Q: What does r2SCAN give for Sc3NiSi6 in Immm (no spin)?
A: The enthalpy of formation is -0.62 eV per atom.

Q: What does r2SCAN give for TaTi4P5 in R-3m?
A: The bulk modulus is 151 GPa.

Task: estimate the r2SCAN+U result for chromium oxybromide in Pmmn.
Answer: density 4.51 g/cc and energy relative to competing phases 53 meV per atom

Q: What does r2SCAN+U give for Sr2CoO3F in Fmm2?
A: The maximum on-site magnetic moment is 2.86 μB, the spontaneous magnetization is 0.00 T and the lowest energy among non-FM spin configurations, referenced to FM is -154 meV per magnetic atom.
In the lab, Sr2CoO3F (alloy, I4/mmm) shows an ordered moment of 3.18 μB (for Co, 3 K, neutron powder diffraction).

Q: What does r2SCAN+U+rVV10 give for WNF3 in Imm2?
A: The mean atomic volume is 13.0 A^3/atom.

Task: estimate the HSE06 result for potassium periodate in I41/a.
Answer: enthalpy of formation -0.62 eV per atom
In experiments on it, the formation enthalpy is -467.2 kJ/mol, or -0.807 eV/atom (298 K).

Q: What does r2SCAN+D3 give for europium(II) telluride in F-43m?
A: The density is 4.79 g/cc and the energy relative to competing phases is 412 meV per atom.
In experiments on EuTe (Fm-3m), the density is 6.48 g/cm³.

Task: estimate the an optimally tuned hybrid (PBE-based) result for La4O4Se3 in Amm2.
Answer: tuned short-range Fock exchange fraction α 30.1 % and spread of the WF selected for tuning 2.70 Å²